First-principles data

GW (G₀W₀@PBE) run on rock salt SrTe, -3% strain along [001], no Poisson relaxation finished: calculated band gap E_g = 2.5 eV; vs experiment: unstrained SrTe (Fm-3m): smallest direct gap 3.6 eV (optical spectroscopy)